Computed values

HSE06 gives a (001) slab of triclinic Sr2CrN3 (P-1) (d_slab = 12.1 Å) a calculated direct gap Eg,dir of 2.337 eV.
HSE06 gives a (11-20) slab of trigonal InGa3P3Sb (P3m1) (d_slab = 10.1 Å) a calculated direct gap Eg,dir of 1.618 eV.
r2SCAN+D3(BJ) gives a sheet of Hf2PtSe3Te3 (Cm) (1 layer) (remark: doubtful: the cells may differ in a second way, such as a distortion that only some of them made, so their differences needn't come from the stated change) a calculated direct gap Eg,dir of 0.662 eV.
HSE06 gives the (11-20) surface of La5As4Bi (R-3m) (8.7 Å film) a calculated direct gap Eg,dir of 0.488 eV.
HISS+SOC gives the (100) surface of InGa4AsSb4 (Imm2) (6.5 Å film) a calculated direct gap Eg,dir of 0.896 eV.
HSE06 gives tetragonal Ba2AgSbO6 (I4/m) a calculated direct gap Eg,dir of 2.245 eV.
SCAN gives the (110) surface of Al2GeTe (I-42d) (19.0 Å film) a calculated direct gap Eg,dir of 1.085 eV.
HSE12s gives a two-dimensional crystal of orthorhombic ZrSnS4 (Pmn2_1) (1 monolayer) a calculated direct gap Eg,dir of 1.875 eV.
LDA gives a (11-20) slab of rhombohedral KBiSeTe (R3m) (d_slab = 8.7 Å) a calculated direct gap Eg,dir of 1.500 eV.
When SbO2 (Pna21) is measured, the band gap is 3.26 eV (powder, UV-vis absorption at room temperature). GGA-PBEsol gives beta-SbO2 (C2/c) a calculated direct gap Eg,dir of 2.285 eV.
HSE06 predicts that a (010) slab of monoclinic BeZnS2 (Cm) (d_slab = 3.6 Å) has a calculated direct gap Eg,dir of 4.767 eV.
HSE06 gives a (110) slab of cubic Ca2NH (Fd-3m) (d_slab = 8.8 Å) a calculated direct gap Eg,dir of 1.563 eV.
r²SCAN gives a (100) slab of tetragonal Cs3H2F (I4/mmm) (d_slab = 8.7 Å) a calculated direct gap Eg,dir of 2.650 eV.
mBEEF gives a sheet of Pb2SBr2 (Cmcm) (1 layer) a calculated direct gap Eg,dir of 2.433 eV.
r²SCAN gives the (100) surface of LiCl2 (P-1) (7.0 Å film) a calculated direct gap Eg,dir of 3.333 eV.
When Cs2ZrCl6 (Fm-3m) is measured, the optical gap is 4.77 eV (nanostructure, UV-visible absorption onset). GGA-PBEsol gives a (111) slab of vacancy-ordered double perovskite Cs2ZrCl6 (d_slab = 12.0 Å) a calculated direct gap Eg,dir of 3.735 eV.
HSE06+D3(BJ) predicts that a sheet of Cu2TiTe3 (P21/m) (2 layers) (remark: doubtful) has a calculated direct gap Eg,dir of 0.422 eV.
sX-LDA predicts that a (11-20) slab of rhombohedral ZnAl4As4Se (R3m) (d_slab = 4.0 Å) has a calculated direct gap Eg,dir of 2.382 eV.
When B (amorphous) is measured, the smallest direct gap is 2.08 eV (298 K, onset of direct absorption, tentative assignment, 0.37 um film, optical absorption). HISS gives a (10-11) slab of alpha-B (R-3m) (d_slab = 4.0 Å) a calculated direct gap Eg,dir of 0.700 eV.
rVV10 gives a (110) slab of tetragonal CaC4O4 (I4_1/amd) (d_slab = 7.3 Å) a calculated direct gap Eg,dir of 3.352 eV.
rev-vdW-DF2 predicts that a sheet of InSbS (Cm) (1 layer) has a calculated direct gap Eg,dir of 1.307 eV.
HSE03 gives a (100) slab of monoclinic AgBO2 (C2/c) (d_slab = 8.7 Å) a calculated direct gap Eg,dir of 2.421 eV.
N12-SX gives trigonal Rb2HfF6 (P-3m1) a calculated direct gap Eg,dir of 9.765 eV.
r2SCAN+D3(BJ)-ATM predicts that monoclinic WMoSSe3 (P2_1/m) has a calculated direct gap Eg,dir of 1.483 eV.
SCAN+rVV10 predicts that the (100) surface of Be2SnSiP4 (I-4) (5.2 Å film) has a calculated direct gap Eg,dir of 0.637 eV.
In the lab, bulk GeS (Pnma) shows a smallest direct gap of 1.59 eV (single crystal, 295 K, photoreflectance). HSE06@PBE gives a (11-20) slab of rhombohedral GeS (R3m) (d_slab = 9.4 Å) a calculated direct gap Eg,dir of 1.268 eV.
HSE06 gives monoclinic Cs2SiH2F4 (C2/m) a calculated direct gap Eg,dir of 7.324 eV.
GGA-PBEsol predicts that a (100) slab of tetragonal Sn2SiGe3 (I-4m2) (8.4-Å-thick slab passivated with hydrogen) has a calculated direct gap Eg,dir of 0.593 eV.
HISS gives orthorhombic K2AgVSe4 (Fddd) a calculated direct gap Eg,dir of 2.352 eV.
GGA-PBEsol gives a (110) slab of tetragonal InGa2Al2N5 (I4mm) (d_slab = 4.3 Å) a calculated direct gap Eg,dir of 1.050 eV.
HSE06 predicts that a slab model of the (110) surface of Cs2RbScF6 (approximately 13 Å thick, indexed in the ordered unit cell, with Br on the outermost F sites) has a calculated direct gap Eg,dir of 3.248 eV.
r²SCAN predicts that a (010) slab of monoclinic ordered Cd0.5Zn0.5S (Cm) (d_slab = 3.9 Å) has a calculated direct gap Eg,dir of 2.788 eV.